Q: What does rVV10 give for SSb₄Te₂ (R3̄m, #166)?
A: The Hill-averaged shear modulus G_H is 18.92 GPa, the E_Hill is 48.23 GPa, the elastic constant C11 is 75.83 GPa, the elastic constant C12 is 25.17 GPa, the elastic constant C13 is 26.13 GPa and the elastic constant C33 is 36.22 GPa.

In experiments on AsO2 (Pnma), the volume is 13.63 Å³/atom (diffraction).
Task: estimate the rev-vdW-DF2 result for AsO2 (Pmna).
Answer: V/N 13.8 Å^3/atom

Q: What does PET-MAD-S 1.6+D3(BJ) (machine-learned potential) give for yttrium tantalate (Cmc2₁, #36) (uniaxially strained by -3% along [001])?
A: The strain energy is 7.750 meV atom⁻¹ and the σ (uniaxial, tension positive) is -6.148 GPa.

Q: What does r2SCAN give for Au₂GeSe₃ (Imm2, #44)?
A: The formation energy per atom is -0.05 eV atom⁻¹.

Q: What does HSE06 give for MgS₂Zn (Pmc2₁, #26) (uniaxially strained by -1.2% along [010])?
A: The theoretical smallest valence-to-conduction band gap at the same k-point is 3.830 eV, the orientationally averaged effective hole mass (harmonic average) is 0.707 m₀, the strain energy is 0.741 meV atom⁻¹ and the σ (uniaxial, tension positive) is -0.907 GPa.

Q: What does PBEsol give for C₂N₂Nb₃V (P3m1, #156)?
A: The elastic constant C33 is 793.9 GPa, the elastic constant C44 is 129.2 GPa, the ν_VRH is 0.265, the polycrystalline longitudinal sound velocity is 8.414 km/s, the isotropic aggregate V_S is 4.758 km/s and the Debye temperature derived from elastic moduli is 721.0 K.

As measured, Bi2WO6 (Pca21) has a volume of 13.53 Å³/atom (296 K, diffraction).
Q: What does r2SCAN give for Bi2WO6 (Aea2)?
A: The V/N is 14.0 Å^3/atom.

Q: What does PBEsol give for AgGaMn₂Te₄ (I4̄2m, #121) (in the unit cell of AgCd₂GaTe₄)?
A: The N(E) within ~0.2 eV of E_F is 0.127 states/eV per atom, the spin polarization near the Fermi level is 5.16 % and the largest atomic spin magnetic moment is 4.246 μ_B.

Task: estimate the HSE06+D3 result for alpha-carbon tetrafluoride (pressure: 8 GPa).
Answer: largest F–ligand distance in the first coordination shell 1.320 Å and relative volume change -27.98 %

Q: What does PBEsol give for O₅Sr₂Y₂ (P4/mmm, #123) (remark: doubtful)?
A: The orientationally averaged effective hole mass (harmonic average) is 1.255 m₀.

When ZnIn2S4 (P63mc) is measured, the band gap is 2.46 eV (powder, diffuse reflectance).
Q: What does HSE06+D3 give for hexagonal zinc indium sulfide (P3̄m1, #164)?
A: The theoretical smallest valence-to-conduction band gap at the same k-point is 1.161 eV and the orientationally averaged effective hole mass (harmonic average) is 2.749 m₀.

Task: estimate the PBEsol result for CsK₂O₂Rh (I4/mmm, #139) (+3% (001) biaxial strain).
Answer: V/N 24.0 Å^3/atom

Q: What does PBEsol give for LaOPPt (P4/nmm, #129)?
A: The formation energy per atom is -1.99 eV atom⁻¹.

Task: estimate the mBEEF result for indium bismuthide (P4/nmm, #129) ((110)-plane biaxial strain: +2.4%, cell clamped out of plane) (remark: doubtful).
Answer: strain energy 6.210 meV atom⁻¹

Task: estimate the r2SCAN result for AgGaS₃Zn (Cm, #8) (+2% (001) biaxial strain).
Answer: theoretical smallest valence-to-conduction band gap at the same k-point 1.216 eV

Q: What does PBEsol give for H₂LuO₂S₂Y (Pm, #6) (-1.2% (001) biaxial strain)?
A: The theoretical smallest valence-to-conduction band gap at the same k-point is 2.990 eV.